DFT results

rhombohedral Si<sub>2</sub>GeSn (R3m) / LAK / density of states within about 0.4 eV of the Fermi level 0.032 states/eV per atom
beta-HGaO<sub>2</sub>, Mg at the Ga position (MgGa), 1 in 8 / r2SCAN / net spin moment of the cell 1 μB / largest spin moment on one atom 0.232 μB
(110)-oriented cristobalite-like germanium(IV) selenide surface (I-42d), 6.1 Å film / PBEsol / ionization energy 5.72 eV
BiSbTe<sub>3</sub>, neutral Te on the Bi site (TeBi) in a sheet, 35-atom cell / PBE / height between the outermost atoms 7.512 Å / mean outward shift of the defect site's first shell of neighbours -0.078 Å / largest shift of a host atom 0.129 Å
(110)-oriented tetragonal LiBi surface (P4/mmm), 11.8 Å film / optB86b-vdW / density of states within about 0.2 eV of the Fermi level 0.400 states/eV per atom
(110)-oriented monoclinic Pb<sub>6</sub>S<sub>3</sub>SeTe<sub>2</sub> surface (P2/m), 11.5 Å film / PBE0@PBE / computed band gap 1.69 eV
Pt (Fm-3m) / MACE-MPA-0 (machine-learned potential) / volume 15.7 Å³/atom; vs experiment: volume 15.09 Å³/atom (diffraction)
rock-salt ZrN (Fm-3m), (001) surface, 11.5 Å film / PBE / surface energy 1.35 J/m2